At the HSE12s level, the Cu_Sc× defect in tetragonal Al₂ZnCu₄Sc in P4/mmm, no. 123 (32-atom supercell) shows a N(E) within ~0.4 eV of E_F of 0.266 states/eV per atom.

At the MACE-MPA-0 (machine-learned potential) level, Ti6CON in P42nm shows a formation energy per atom of -1.33 eV atom⁻¹.

According to vdW-DF-cx, trigonal ordered Ba₀.₅Sr₀.₅IrO₃ in P3m1, no. 156 has a N(E) within ~0.4 eV of E_F of 0.455 states/eV per atom.

According to DFT-PBEsol, a (100) slab of TlHgCl (thickness ≈ 9 Å, indices referred to the ordered cell) has a lattice parameter a of 4.364 Å, a b lattice parameter of 8.851 Å, an average nearest-neighbor distance ⟨d_NN⟩ of 2.979 Å and a vertical height h between the lowest and highest atoms of 6.857 Å.

At the optB88-vdW level, trigonal MoNb₂Se₄Te₂ in P3m1, no. 156 (remark: doubtful: it includes the strain energy of another functional's geometry) shows a formation energy per atom of -0.64 eV atom⁻¹.

At the HSE06+D3(BJ) level, the S_Sn× defect in trigonal Nb₂ZrSnS₈ in P3m1, no. 156 (pure-element reservoirs, 48-atom supercell) (remark: doubtful: it includes the strain energy of another functional's geometry) shows a formation energy of 3.40 eV.

According to r²SCAN+D3(BJ), the V_Se× defect (site 3 of 7) in monoclinic ordered HfS₀.₂₅Se₁.₇₅ in Pm, no. 6 (pure-element reservoirs, 24-atom supercell) has a formation energy of 4.21 eV.

At the r²SCAN+SOC level, the V_Zn× defect (site 3 of 6) in triclinic Zn₆S₅Se in P1, no. 1 (pure-element reservoirs, 36-atom supercell) (remark: doubtful: it includes the strain energy of another functional's geometry) shows a formation energy of 4.60 eV.

According to DFT-r2SCAN, monoclinic SnPt₂SrAs(100) in P2₁/m, no. 11 (9.1-Å-thick slab) has a surface energy of 0.73 J/m^2.

At the RS-DDH level, cubic bismuth orthosilicate (Bi₄Si₃O₁₂) in I4̄3d, no. 220 shows a calculated max. energy gap near E_F of 6.176 eV and a calculated energy separation between the highest filled and lowest empty states of 6.176 eV. In the lab, it shows an optical gap of 4.35 eV (single crystal, transmission cut-off wavelength).

At the DFT-HSE06 level, rhombohedral ordered GeZr₀.₅Ti₀.₅O₃ in R3m, no. 160 shows a lattice parameter a of 5.634 Å and a lattice parameter c of 14.41 Å.

According to DFT-r2SCAN, tetragonal NiMoSrP₂(100) in I4̄m2, no. 119 (7.8-Å-thick slab) has a surface energy of 1.41 J/m^2.

According to DFT-PBEsol, Sn substituting for Ga (site 5 of 5) in In2Ga5As5Sb2 in Cm (1 in 15) has a calculated energy separation between the highest filled and lowest empty states of 0.000 eV.

At the HSE06+D3 level, an ultrathin sheet of orthorhombic ScPoBr in Pmmn, no. 59 (2L) shows a cleaving energy of 0.18 J/m^2.

At the HSE12s level, tetragonal Ni₅Pd₂Fe(100) in I4/mmm, no. 139 (9.1-Å-thick slab) shows a vacuum work function of 4.16 eV.

At the r²SCAN+D3(BJ)-ATM level, orthorhombic VIn₂O₅(001) in Cmcm, no. 63 (5.1-Å-thick slab) shows a vacuum work function of 3.25 eV.

According to DFT (LDA), the As_Sb defect in cubic CuSbSe in P2₁3, no. 198 (substituted fraction x = 1/8) has a N(E) within ~0.4 eV of E_F of 0.458 states/eV per atom.

At the DFT-HSE06 level, the (11-20) surface of MgCdS2 in R3m (8.1 Å film) shows a calculated minimum direct energy gap of 3.294 eV.

According to DFT (LDA), the V_Y× defect (next to 3 Si and 3 Te) in triclinic Y₆Si₂SbTe₃ in P1̄, no. 2 (pure-element reservoirs, 36-atom supercell) (remark: doubtful: it includes the strain energy of another functional's geometry) has a formation energy of 4.67 eV.

At the r²SCANh level, the Se_Cl defect (site 2 of 2) in tetragonal ordered AgCl₀.₇₅Br₀.₂₅ in I4̄2m, no. 121 (substituted fraction x = 1/12) (remark: doubtful) shows a net spin magnetic moment per cell of 1 μB and a maximum spin magnetic moment on a single atom of 0.330 μB.

At the DFT-PBEsol level, the Zn_Ga defect in hexagonal ordered Nb₂In₀.₅Ga₀.₅B in P6̄m2, no. 187 (substituted fraction x = 1/4) shows a N(E) within ~0.4 eV of E_F of 0.343 states/eV per atom.

According to DFT-r2SCAN, tetragonal ZnLiRbSe₂ in I4̄m2, no. 119 has a lattice parameter a of 4.148 Å and a lattice parameter c of 14.16 Å.

At the OFR2 level, tetragonal Ni₂PdIrSi₂ in P4mm, no. 99 shows a N(E) within ~0.4 eV of E_F of 0.384 states/eV per atom.

According to r²SCAN+D3(BJ), tetragonal RuTa₄(100) in I4/m, no. 87 (10.8-Å-thick slab) has a surface energy of 3.41 J/m^2.

According to DFT-HSE06, a (112̄0) slab of AlAuTi (around 11 angstroms thick, outermost aluminum swapped out for indium) has a N(E) within ~0.2 eV of E_F of 0.462 states/eV per atom.

According to DFT-PBEsol, trigonal Hg₃S₂Se in P3m1, no. 156 has a G_VRH of 14.91 GPa, an E_Hill of 41.13 GPa, a c11 of 82.20 GPa, a c12 of 46.36 GPa, a c13 of 41.22 GPa and a c33 of 89.29 GPa.

According to DFT-PBEsol, cubic ordered AlAs₀.₇₅P₀.₂₅ in Pm3̄m, no. 221 has a compression modulus of 93 GPa.

At the r²SCAN+SOC level, orthorhombic SnAg₂Se₂Te in Cmc2₁, no. 36 (remark: doubtful: it includes the strain energy of another functional's geometry) shows a formation energy per atom of -0.23 eV atom⁻¹.

At the HSEsol level, the Y_In× defect (site 2 of 3) in monoclinic GaIn₅Y₆ in C2/m, no. 12 (36-atom supercell) shows a N(E) within ~0.4 eV of E_F of 0.552 states/eV per atom.

At the PET-OMat-S (machine-learned potential) level, the V_Sn× defect (5-fold site) in triclinic Sn₃CdPb₂S₆ in P1̄, no. 2 (pure-element reservoirs, 36-atom supercell) shows a formation energy of 1.01 eV.

According to MACE-MPA-0 (machine-learned potential), Ba substituting for La in La2Zn3GaGe4 in C222 (1 in 6) has a substitutional energy of 0.34 eV.

According to AM05, monoclinic ordered Sn₀.₂Si₀.₈C in Cm, no. 8 has a calculated max. energy gap near E_F of 0.892 eV and a calculated energy separation between the highest filled and lowest empty states of 0.892 eV.